DFT results

Q: What does GGA-PBEsol give for ordered In$_{0.5}$Al$_{0.5}$N in Pmn2$_{1}$, no. 31 (uniaxially strained by +1.6% along [010])?
A: The mean atomic volume is 12.8 A^3/atom.

Q: What does OFR2 give for AuZn$_{2}$Ge in P6$_{3}$/mmc, no. 194?
A: The mean atomic volume is 17.2 A^3/atom.

Q: What does SevenNet-l3i5 (machine-learned potential) give for CeSnO$_{4}$ in P4/mmm, no. 123?
A: The mean atomic volume is 12.6 A^3/atom.

Task: estimate the r2SCAN+D3(BJ) result for Sn2S2SeTe in P3m1 (+1% uniaxial strain along [1-100]).
Answer: mean atomic volume 26.0 A^3/atom

Task: estimate the r2SCAN+SOC result for Mg$_{3}$NSb in Pm-3m, no. 221.
Answer: mean atomic volume 16.4 A^3/atom

Q: What does SevenNet-l3i5 (machine-learned potential) give for ordered Sc$_{0.25}$Ga$_{0.5}$Al$_{0.25}$N in Pmm2, no. 25?
A: The mean atomic volume is 12.2 A^3/atom.

Q: What does rMS-RPBEl give for ordered ZnS$_{0.6}$Se$_{0.4}$ in I-4m2, no. 119?
A: The mean atomic volume is 21.4 A^3/atom.

Q: What does LDA give for SiGe in Fmmm?
A: The mean atomic volume is 22.2 A^3/atom.

Q: What does LDA give for ordered Ga$_{0.5}$Al$_{0.5}$P$_{0.75}$Sb$_{0.25}$ in C2, no. 5?
A: The mean atomic volume is 21.7 A^3/atom.

Task: estimate the SCAN result for TaMoInC in P-3m1, no. 164.
Answer: mean atomic volume 14.9 A^3/atom

Q: What does SevenNet-0 (machine-learned potential) give for Ba3As3P3N8O6 in P1?
A: The mean atomic volume is 14.6 A^3/atom.

Task: estimate the r²SCAN result for NaTaAs$_{2}$ in I-42d, no. 122.
Answer: mean atomic volume 29.3 A^3/atom

Q: What does GGA-PBEsol give for ordered Cs$_{0.5}$K$_{0.5}$CaP in P4mm, no. 99?
A: The mean atomic volume is 32.1 A^3/atom.

Task: estimate the vdW-DF-C09 result for GeO in I4/m, no. 87.
Answer: mean atomic volume 16.7 A^3/atom

Q: What does PET-OMat-S (machine-learned potential) give for TaNi$_{3}$ in Pm-3n, no. 223?
A: The mean atomic volume is 12.5 A^3/atom.
Measurements on TaNi3 (Pmmn) find a volume of 12.22 Å³/atom (diffraction).

Task: estimate the LDA result for VWP2 in Pmc21.
Answer: mean atomic volume 13.4 A^3/atom

Q: What does GGA-PBEsol give for CuAlTe$_{2}$ in I-42d, no. 122?
A: The mean atomic volume is 26.9 A^3/atom.

Task: estimate the HSE06+D3 result for HRhS$_{2}$ in Pmn2$_{1}$, no. 31 (+1% (010) biaxial strain).
Answer: mean atomic volume 15.9 A^3/atom

Task: estimate the GGA-PBEsol result for V$_{3}$W in Fm-3m, no. 225.
Answer: mean atomic volume 13.6 A^3/atom

Task: estimate the PET-OMat-S (machine-learned potential) result for Lu$_{2}$O$_{3}$ in C2/m, no. 12.
Answer: mean atomic volume 13.0 A^3/atom
Experimentally, Lu2O3 (I213) has a volume of 14.02 Å³/atom (diffraction).

Q: What does r2SCAN+rVV10 give for HfSn$_{2}$S$_{2}$Se$_{4}$ in P3m1, no. 156?
A: The mean atomic volume is 25.0 A^3/atom.

Q: What does r²SCAN give for Nb$_{5}$Ag in Cmmm, no. 65 (uniaxially strained by -1.5% along [100])?
A: The mean atomic volume is 17.8 A^3/atom.

Task: estimate the SCAN+rVV10 result for Zn$_{3}$CoN in P4/mmm, no. 123 (uniaxially strained by -2% along [001]).
Answer: mean atomic volume 12.2 A^3/atom

Task: estimate the r²SCAN result for Cu$_{2}$MgSnS$_{2}$Se$_{2}$ in C2, no. 5.
Answer: mean atomic volume 22.2 A^3/atom

Q: What does GGA-PBEsol give for Mg4SeTe3 in I-42m (+1.6% biaxial strain in the (001) plane)?
A: The mean atomic volume is 31.7 A^3/atom.

Task: estimate the LDA result for La2Ni3Ge in P-6m2.
Answer: mean atomic volume 18.9 A^3/atom

Q: What does LDA give for LiBiTi$_{2}$O$_{6}$ in P4mm, no. 99 (remark: doubtful: it relaxed to a cell whose proportions differ from the given one's by over 8%)?
A: The mean atomic volume is 11.8 A^3/atom.

Q: What does PET-MAD-S 1.6 (machine-learned potential) give for Mo3WO12 in Cm?
A: The mean atomic volume is 14.1 A^3/atom.

Q: What does AM05 give for Ag2TiCl6 in R-3?
A: The mean atomic volume is 24.1 A^3/atom.

Task: estimate the GGA-PBEsol result for ordered TlCu$_{3}$Se$_{0.5}$S$_{1.5}$ in Cm, no. 8.
Answer: mean atomic volume 17.6 A^3/atom

Q: What does MACE-MPA-0 (machine-learned potential) give for BaSr$_{3}$ZnAu in Pmm2, no. 25?
A: The mean atomic volume is 40.3 A^3/atom.

Q: What does r²SCAN give for ZrTi$_{2}$O in Cmmm, no. 65?
A: The mean atomic volume is 14.8 A^3/atom.